Calculated properties

With LAK, we obtain for α-GeSe (#62) a lattice constant a of 11.695 Å, a lattice constant b of 3.809 Å and a lattice constant c of 4.973 Å. Measurements on it find a = 10.828, b = 3.834, c = 4.382 Å (orthorhombic Pnma, 300 K, Pnma setting, powder XRD, on the paper's own axes).
Calculations on Ni1 S5 Ta2 (#63) with optB86b-vdW yield an energy of formation of -0.99 eV per atom.